DFT results

ZnMgF4 (space group P-42_1m, tetragonal) ((001) plane strained biaxially by +1%) was studied in DFT-PBE, where its mean atomic volume equals 11.9 A^3/atom.
Within DFT-PBE, PbTi2SnS6 (space group P4/mmm) is found to have a mean atomic volume of 21.6 A^3/atom.
MoTa (space group R-3m, rhombohedral) ((0001) plane strained biaxially by +1.5%) was studied in EAM (force field), where its mean atomic volume equals 16.9 A^3/atom.
Ni5AuZn6 (space group Pmmm) (+1% biaxial strain in the (100) plane) was studied in DFT (LDA), where its mean atomic volume equals 11.7 A^3/atom.
Within PET-MAD-S 1.6 (machine-learned potential), CuPt-ordered In2PAs (space group R3m, rhombohedral) (under 1 GPa pressure) is found to have a mean atomic volume of 26.6 A^3/atom.
Within DFT-PBE, Cu2ZnSnS4 (space group I-4) is found to have a mean atomic volume of 20.5 A^3/atom. In experiments on it, the volume is 20.02 Å³/atom (293 K, diffraction).
Cd7HgS6Te2 (space group P3m1, trigonal) was studied in DFT-PBEsol, where its mean atomic volume equals 27.1 A^3/atom.
Within DFT-PBEsol, Mo2W3 (space group C2/m, monoclinic) is found to have a mean atomic volume of 15.5 A^3/atom.
Within PET-OMat-S (machine-learned potential), Ni2Ge (space group P6_3/mmc, hexagonal) (under 20 GPa pressure) is found to have a mean atomic volume of 10.8 A^3/atom.
Within DFT-PBE, InGaBi2 (space group P3m1) is found to have a mean atomic volume of 36.8 A^3/atom.
Within rigid-ion Morse (force field), Ti2SrBaO6 (space group I4mm, tetragonal) (remark: doubtful) is found to have a mean atomic volume of 12.5 A^3/atom.
Within PBE+D3(BJ), AlInO3 (space group R-3c, rhombohedral) is found to have a mean atomic volume of 10.1 A^3/atom.
Within PBE+D3, SnSSe (space group P6_3mc, hexagonal) is found to have a mean atomic volume of 25.2 A^3/atom.
Ti2NiCoCa6O12 (space group R32, rhombohedral) was studied in SevenNet-l3i5 (machine-learned potential), where its mean atomic volume equals 12.3 A^3/atom.
Within PET-OMAD-S (machine-learned potential), Al2NP (space group P3m1, trigonal) ((11-20) plane strained biaxially by +2%) is found to have a mean atomic volume of 15.3 A^3/atom.
Within PET-OMat-S (machine-learned potential), Pd2Y2SiTe (space group R3m, rhombohedral) is found to have a mean atomic volume of 22.9 A^3/atom.
Within PET-OMat-S (machine-learned potential), Al4Ni (space group C2/m, monoclinic) (under 5 GPa pressure) is found to have a mean atomic volume of 14.1 A^3/atom.
multilayer Ti3C2 MXene (under 8 GPa pressure) was studied in DFT-PBEsol, where its mean atomic volume equals 11.4 A^3/atom.
ZnMgO2 (space group P4/mmm, tetragonal) ((001) plane strained biaxially by +1.5%) was studied in rigid-ion Morse (force field), where its mean atomic volume equals 9.5 A^3/atom.
CoFeB (space group Pbcm, orthorhombic) was studied in MACE-MPA-0 (machine-learned potential), where its mean atomic volume equals 8.8 A^3/atom.
rock-salt ScSe (space group Fm-3m, cubic) was studied in DFT-PBE, where its mean atomic volume equals 20.6 A^3/atom. In the lab, ScSe (Fm-3m) shows a volume of 20.09 Å³/atom (diffraction).
Within MACE-MPA-0 (machine-learned potential), Sn2NiPtTi2 (space group R3m, rhombohedral) is found to have a mean atomic volume of 18.9 A^3/atom.
Cd3Ni4Si3 (space group Pm, monoclinic) was studied in SevenNet-0 (machine-learned potential) (remark: doubtful: it relaxed to a cell whose proportions differ from the given one's by over 8%), where its mean atomic volume equals 15.3 A^3/atom.
Ta5Zr3C8 (space group R-3m, rhombohedral) (-0.8% uniaxial strain parallel to [0001]) was studied in DFT-PBEsol, where its mean atomic volume equals 11.5 A^3/atom.
Within DFT-r2SCAN, tetragonal BaTiO3 (space group P4mm) (-1% uniaxial strain along [100]) is found to have a mean atomic volume of 13.0 A^3/atom. Measurements on unstrained BaTiO3 (P4mm) find a volume of 12.86 Å³/atom (diffraction).
quartz (SiO2) (space group P3_221, trigonal) (under 3 GPa pressure) was studied in DFT-PBEsol, where its mean atomic volume equals 11.9 A^3/atom. In experiments on SiO2 (P3121) at ambient pressure, the volume is 12.58 Å³/atom (diffraction).
NiPd2PtGe4 (space group Pm, monoclinic) was studied in PET-OMat-S (machine-learned potential), where its mean atomic volume equals 16.0 A^3/atom.
YReFe2Si2 (space group Cmmm) was studied in optB88-vdW, where its mean atomic volume equals 15.1 A^3/atom.
Within DFT-PBEsol, AlGaIn2P4 (space group P-4m2, tetragonal) is found to have a mean atomic volume of 22.7 A^3/atom.
Within MACE-MPA-0 (machine-learned potential), CdSeO3 (space group Pnma, orthorhombic) is found to have a mean atomic volume of 14.2 A^3/atom. Experiment gives it a volume of 13.43 Å³/atom (298 K, diffraction).
BiTl2Rb (space group Fm-3m, cubic) ((001) plane strained biaxially by +0.8%) was studied in DFT (LDA), where its mean atomic volume equals 31.9 A^3/atom.
W2Nb (space group P-3m1, trigonal) was studied in DFT-r2SCAN, where its mean atomic volume equals 17.1 A^3/atom.